When Fe (Im-3m) is measured, the volume is 11.64 Å³/atom (10 K, diffraction). We ran PBEsol on α-iron and found that its volume per atom is 10.8 Å³/atom.
When trigonal Ga$_{3}$AlN$_{2}$As$_{2}$ (P3m1) (at 7.5 GPa) is calculated with r²SCAN+D3(BJ), the D(E) averaged from about 0.2 eV below to about 0.2 eV above E$_{F}$ is 0.113 states/eV per atom.
When Mo6TlTe8 (R-3) is calculated with PBE, the D(E) averaged from about 0.4 eV below to about 0.4 eV above E$_{F}$ is 0.412 states/eV per atom.
We ran r²SCAN on AgNiHf2F11 (C2/m) and found that its maximum spin magnetic moment on a single atom is 1.800 μ_B.
We ran LDA on tetragonal GeSiO$_{4}$ (I$\bar{4}$) and found that its computed smallest direct gap is 4.386 eV.
We ran RPBE on cubic Li$_{6}$MnCl$_{8}$ (Fm$\bar{3}$m) and found that its incompressibility is 23 GPa.
When 4H-germanium (under biaxial strain of -1% in the (0001) plane) is calculated with GFN1-xTB (tight binding), the strain energy is 2.212 meV/atom and the average in-plane normal stress (+ tensile, − compressive) is -1.453 GPa.
As measured, WP2 (C2/m) has a volume of 14.60 Å³/atom (diffraction). We ran PBE on WP2 (C2/m) and found that its volume per atom is 14.8 Å³/atom.